Computed values

CaFe4(AsO4)2(SO4)4 (P1) was studied in r2SCAN+rVV10, where its bulk modulus K equals 59 GPa.
NiTi11O24 (C2/m) was studied in r²SCAN, where its average volume per atom equals 11.2 Å³ per atom.
Within HSE06, In4Al2S9 (Cmc21) is found to have a theoretical E_gap of 2.67 eV.
Within r²SCAN, Ni25 Pr4 (P63/mmc, No. 194) (remark: 4f moments left out; the magnetic order is undecided) is found to have a magnetization M of 0.36 μ_B/atom.
Li2Ti5B12 (R-3m) was studied in r2SCAN+rVV10, where its theoretical E_gap equals 0.00 eV.
Zr4SeS (P4mm) was studied in r²SCAN (remark: the magnetic order is undecided), where its magnetization M equals 0.00 μ_B/atom.
Within r²SCAN, Ta3WNi2 (Fmm2) is found to have an average vacancy-set energy of 2.89 eV.
Within r2SCAN+rVV10, Cd3 S1 Se1 Te1 (P3m1, No. 156) is found to have a G-modulus of 14 GPa and an elastic modulus of 40 GPa.
La1 Mn7 Pt24 (Pm-3m, No. 221) was studied in r²SCAN, where its maximum magnetic moment on an individual atom equals 4.15 μB, its saturation magnetization equals 0.77 T, its magnitude of the spin polarization at the Fermi level equals 16 % and its ferromagnetic stabilization energy relative to the lowest competing magnetic order equals 7 meV per magnetic atom.
Bi1 Cl1 S13 Ti6 (P3, No. 143) was studied in HSE06+D3, where its ρ_calc equals 3.90 g cm⁻³.
OsSiTe (P21/c) was studied in r2SCAN+rVV10, where its magnetization M equals 0.00 μ_B/atom.
orthorhombic NdBO3 was studied in r²SCAN, where its average volume per atom equals 11.7 Å³ per atom. When it is measured, the volume is 11.73 Å³/atom (diffraction).
Within r2SCAN+rVV10, the (01-11) face of hexagonal La2O3 (P-3m1, No. 164) is found to have an ionization energy of 5.05 eV.
Within HSE06+D3, As4 C12 Cu1 F31 N12 (P1, No. 1) is found to have a ΔH_f of -1.22 eV/atom.
Within r²SCAN, Li1 O4 V3 (R-3m, No. 166) is found to have a G-modulus of 68 GPa and an elastic modulus of 178 GPa.
Mo7 Se20 (P3, No. 143) was studied in r2SCAN+rVV10, where its ΔH_f equals -0.54 eV/atom.